DFT results

LDA+SOC gives chalcopyrite magnesium silicon phosphide [I-42d, tetragonal] (keeping the CdSiP2 lattice) a calculated band gap of 1.4 eV. In experiments on unstrained MgSiP2 (chalcopyrite, I-42d), the band gap is 2.03 eV (298 K, pseudodirect, E perpendicular to c, photoconductivity).
DFT (PBEsol) predicts that WSiC2 [R3m] has an elastic constant C13 of 126.2 GPa, an elastic constant C33 of 461.0 GPa, an elastic constant C44 of 80.18 GPa, a Drude plasma energy (mean over directions) of 3.593 eV, a Drude plasma energy (in the basal plane) of 3.876 eV and a Drude plasma energy (along c) of 2.946 eV.
HSE06 hybrid DFT predicts that Na2PdS2 [Immm] has a calculated band gap of 1.6 eV.
PET-MAD-S 1.6 (machine-learned potential) predicts that cubic WRh7 [Fm-3m, cubic] has a bulk modulus of 264 GPa.
HSE06 hybrid DFT predicts that tetragonal CaTi2Pt2 [I4/mmm, tetragonal] (keeping the CaZr2Pt2 lattice) has a lowest optical phonon at the zone centre (negative if imaginary) of 91.28 cm⁻¹.
HSE06+D3(BJ) predicts that rhombohedral In3GaSe3S [R3m, rhombohedral] (at a pressure of 2 GPa) has a volume of 25 Å³/atom.
HSE06 hybrid DFT gives trigonal B3PAsSb [P3m1, trigonal] (at a pressure of 4 GPa) a calculated smallest direct gap of 2.452 eV.
r2SCAN meta-GGA predicts that chalcopyrite zinc germanium arsenide [I-42d, tetragonal] (+1.2% biaxial strain parallel to (110)) has a lowest optical phonon at the zone centre (negative if imaginary) of 76.14 cm⁻¹.
DFT (PBEsol) gives Ba2MgCd3Ge4 [C222] (+1% biaxial strain in the (001) plane) (remark: without LO-TO splitting) a top optical phonon of 233 cm-1.
HSE06 hybrid DFT gives rhombohedral Cd2Mg3S2Te3 [R3m, rhombohedral] ((0001) biaxial strain, ε∥ = +2%, ε⊥ = 0) a calculated smallest direct gap of 1.497 eV, an energy relative to the unstrained cell of 7.147 meV/atom and a mean in-plane stress, positive in tension of 1.831 GPa.
DFT (PBEsol) predicts that monoclinic CdZn2Te3 [Cc, monoclinic] (-1.5% biaxial strain parallel to (001)) has a lowest optical phonon at the zone centre (negative if imaginary) of 34.41 cm⁻¹.
vdW-DF-cx gives tetragonal Ba2SrCaCd [P4/mmm, tetragonal] a density of states within about 0.2 eV of the Fermi level of 0.962 states/eV per atom.
DFT (PBEsol) predicts that monoclinic Sr2As2O2Te2Se [C2/m, monoclinic] has a transverse speed of sound in a polycrystal of 2.175 km/s and an elastic Debye temperature of 251.9 K.
r2SCAN+SOC predicts that orthorhombic La2Zn3Ge [Pmm2, orthorhombic] has a volume of 23 Å³/atom.
r2SCAN meta-GGA gives RuB2 [Pmmn] (+1% biaxial strain in the (100) plane) a volume of 9 Å³/atom. In the lab, unstrained RuB2 (Pmmn) shows a volume of 8.97 Å³/atom (diffraction).
DFT (PBEsol) gives CsCl-type MnPd (-2.4% biaxial strain parallel to (001)) (remark: not the ground state) a volume of 15 Å³/atom. Experiment gives unstrained MnPd (Pm-3m) a volume of 15.63 Å³/atom (diffraction).
r2SCAN meta-GGA gives α-boron (+2.4% biaxial strain parallel to (0001)) (remark: without LO-TO splitting) a top optical phonon of 1160 cm-1.
DFT-LDA predicts that trigonal MgZn5S3Se3 [P3m1, trigonal] has a hole mass (harmonic mean over directions) of 0.321 m_e.
HSE06 hybrid DFT predicts that trigonal MgZn3Se2Te2 [P3m1, trigonal] (-3.6% biaxial strain parallel to (0001)) has a volume of 26 Å³/atom.
B1WC predicts that 3R-molybdenum diselenide [R3m, rhombohedral] (under uniaxial strain of -0.75% in the [11-20] direction) has a calculated smallest direct gap of 2.284 eV. In experiments on unstrained MoSe2 (P63/mmc), the smallest direct gap is 1.57 eV (300 K, A exciton transition energy, exciton binding not added).
DFT (PBEsol) predicts that orthorhombic V4C3 [Cmmm, orthorhombic] has a bulk modulus of 261 GPa.
DFT (PBEsol) predicts that monoclinic Cd2MgZnS2Se2 [Pm, monoclinic] has a longitudinal speed of sound in a polycrystal of 4.240 km/s, a transverse speed of sound in a polycrystal of 2.002 km/s and an elastic Debye temperature of 231.3 K.
MACE-MPA-0 (machine-learned potential) predicts that cubic Eu2FeH6 [Fm-3m, cubic] (+0.5% biaxial strain parallel to (001)) has an energy relative to the unstrained cell of 0.228 meV/atom and a mean in-plane stress, positive in tension of 0.688 GPa.
Stillinger-Weber (force field) predicts that rhombohedral Cd3Zn4Se7 [R3, rhombohedral] has a bulk modulus of 61 GPa.
DFT-LDA predicts that cubic Sr3SnSe4 [Pm-3m, cubic] has a mean electron mass of 0.09 m_e.
r2SCAN+SOC predicts that tetragonal BaNiSn3 [I4mm, tetragonal] (keeping the SrNiSn3 lattice) has a density of states within about 0.2 eV of the Fermi level of 0.333 states/eV per atom.
DFT-LDA gives orthorhombic CrMo2Os6Si3 [Immm, orthorhombic] a calculated band gap of 0.0 eV.
rSCAN predicts that hexagonal BaNiAs [P-6m2, hexagonal] has an energy of formation of -0.8 eV/atom.
vdW-DF3-opt1 gives orthorhombic Mo2W3C5 [Amm2, orthorhombic] a calculated band gap of 0.0 eV.
r2SCAN meta-GGA gives tetragonal PtSeO4 [I-4, tetragonal] (remark: doubtful: two programs disagree under PBEsol) a mean lattice thermal conductivity at 300 K of 14.87 W/(m K), a lattice thermal conductivity across the c axis at 300 K of 19.73 W/(m K), a lattice thermal conductivity along the c axis at 300 K of 5.146 W/(m K) and a mean lattice thermal conductivity at 300 K with a single isotope of each element of 14.97 W/(m K).
GW (G0W0 from HSE06) gives cubic Be4TeO7 [F-43m, cubic] a calculated band gap of 5.2 eV.
BEEF-vdW predicts that orthorhombic MgHfCuZn [Imm2, orthorhombic] has a density of states within about 0.4 eV of the Fermi level of 0.386 states/eV per atom.